First-principles data

When ZrW$_{2}$Mo$_{5}$ (I4/mmm) is calculated with PET-OMat-S (machine-learned potential) (remark: without LO-TO splitting), the ω$_{max}$(Γ) is 256 cm-1. We ran PET-OMAD-S (machine-learned potential) on Mg2BeP2 (P3m1) (remark: without LO-TO splitting) and found that its ω$_{max}$(Γ) is 518 cm-1. When In$_{3}$AlAs$_{3}$Sb (Pmm2) (1.5 GPa) is calculated with DFT-PBEsol (remark: without LO-TO splitting), the ω$_{max}$(Γ) is 341 cm-1. When HfTi$_{4}$VN$_{6}$ (P4/mmm) is calculated with PET-OMAD-S (machine-learned potential) (remark: without LO-TO splitting), the ω$_{max}$(Γ) is 645 cm-1. When In$_{3}$Ga$_{5}$P$_{2}$As$_{6}$ (R3m) (ε$_{biax}$ = +0.8% in the (0001) plane) is calculated with DFT-r2SCAN (remark: without LO-TO splitting), the ω$_{max}$(Γ) is 361 cm-1. We ran DFT-PBEsol on Mg$_{4}$CdZnO$_{6}$ (P$\bar{3}$m1) (remark: without LO-TO splitting) and found that its ω$_{max}$(Γ) is 643 cm-1. We ran DFT-HSE06 on BeZnGe2As4 (I-4) (+2.25% shear strain between [100] and [001]) (remark: without LO-TO splitting) and found that its ω$_{max}$(Γ) is 519 cm-1. When Cu2TlBSe4 (I-4) is calculated with DFT-PBEsol (remark: without LO-TO splitting), the ω$_{max}$(Γ) is 518 cm-1. We ran DFT-PBEsol on NiWO$_{4}$ (P2/c) ((100) biaxial strain, ε$_{∥}$ = +3%, ε$_{⊥}$ = 0) (remark: not the ground state; without LO-TO splitting) and found that its ω$_{max}$(Γ) is 799 cm-1. Experiment gives unstrained NiWO4 (monoclinic wolframite, P2/c) a highest zone-centre phonon of 892 cm⁻¹ (single crystal, 300 K, polarized Raman scattering). We ran DFT (LDA) on rock-salt TaC (Fm$\bar{3}$m) (remark: without LO-TO splitting) and found that its ω$_{max}$(Γ) is 568 cm-1. When SrCuGe3 (I4mm) (on the lattice of SrPtGe3) is calculated with HISS (remark: doubtful: differences from other cells or methods may come from unequal k-meshes, smearings or other settings; without LO-TO splitting), the ω$_{max}$(Γ) is 231 cm-1. We ran DFT-PBEsol on In$_{6}$NP$_{4}$As (R3) (remark: without LO-TO splitting) and found that its ω$_{max}$(Γ) is 455 cm-1.